Simulation summary

GeSi4C5 [R3m], at 1 GPa / rev-vdW-DF2 / lattice constant a: 2.936 Å / lattice constant c: 46.80 Å / density: 3.494 g/cm³ / mean distance to the nearest neighbour: 1.782 Å / shortest distance from Si to its first shell of neighbours: 1.814 Å / longest distance from Si to its first shell of neighbours: 2.391 Å
ordered LiCl<sub>0.5</sub>Br<sub>0.5</sub> [P3m1, no. 156] / GW (G0W0@PBEsol) / calculated band gap: 7.72 eV
Ni<sub>4</sub>Co<sub>2</sub>FeMn [Pmm2, no. 25], +0.5% [001] uniaxial strain / GGA-PBEsol / longest distance from Co to its first shell of neighbours: 2.489 Å / mean transverse strain: -0.173 %
BiGa [R-3m, no. 166] / GGA-PBEsol / density of states within about 0.2 eV of the Fermi level: 0.543 states/eV per atom
FeTeS [P2<sub>1</sub>/c, no. 14], +1% [010] uniaxial strain / PET-OMAD-S (machine-learned potential) / energy relative to the unstrained cell: 1.016 meV/atom / uniaxial stress, positive in tension: 1.905 GPa
Fe<sub>5</sub>Mn<sub>3</sub> [Cmm2, no. 35] / PET-OMat-S (machine-learned potential) / shear modulus (Hill average): 73.17 GPa / Young's modulus (Hill average): 190.2 GPa / Poisson's ratio (Hill average): 0.300 / longitudinal speed of sound in a polycrystal: 5.591 km/s / transverse speed of sound in a polycrystal: 2.990 km/s / elastic Debye temperature: 443.6 K
Pd<sub>2</sub>Pt<sub>2</sub>GeSi<sub>3</sub> [Pm, no. 6], -2.25% [010] uniaxial strain / WC / density of states within about 0.2 eV of the Fermi level: 0.287 states/eV per atom
MgMn4S6 [R-3], -1.2% biaxial strain in the (0001) plane / PET-OMat-S (machine-learned potential) / energy relative to the unstrained cell: 1.440 meV/atom / mean in-plane stress, positive in tension: -1.010 GPa
GdB<sub>3</sub>C<sub>3</sub> [R3m, no. 160] / GGA-PBEsol / largest spin moment on one atom: 6.734 μB
AlCu [Pm-3m, no. 221] / GGA-PBE / volume: 13.4 Å³ per atom [expt.: AlCu (C2/m): volume 14.03 Å³/atom (diffraction)]
Ta<sub>2</sub>O<sub>5</sub> [Pbam, no. 55] / PET-OMat-S (machine-learned potential) / volume: 18.2 Å³ per atom [expt.: Ta2O5 (Pmmm): volume 12.73 Å³/atom (diffraction)]
GaScMg<sub>3</sub>O<sub>6</sub> [R3m, no. 160], +2.25% shear deformation between [1-100] and [0001] / LDA / calculated smallest direct gap: 2.719 eV
6H-SiC / GGA-PBE (remark: doubtful: it includes the strain energy of another functional's geometry) / energy of formation: -0.25 eV per atom [expt.: formation enthalpy -65.2 kJ/mol (6H, 298 K)]
SrZrI2 [P-3m1] / SevenNet-l3i5 (machine-learned potential) / shear modulus (Hill average): 23.24 GPa / Young's modulus (Hill average): 58.96 GPa / elastic constant C11: 68.95 GPa / elastic constant C12: 30.79 GPa / elastic constant C13: 27.40 GPa / elastic constant C33: 72.49 GPa
ordered W<sub>0.5</sub>Mo<sub>0.5</sub>S<sub>2</sub> [P-6m2, no. 187], +2% [1-100] uniaxial strain / PBE+D3(BJ) / lattice constant a: 3.195 Å / lattice constant c: 12.07 Å / density: 6.429 g/cm³ / mean distance to the nearest neighbour: 2.403 Å / shortest distance from W to its first shell of neighbours: 2.407 Å / longest distance from W to its first shell of neighbours: 2.423 Å
NbScMg<sub>2</sub>O<sub>6</sub> [P4/mmm, no. 123] / SevenNet-l3i5 (machine-learned potential) / volume: 12.9 Å³ per atom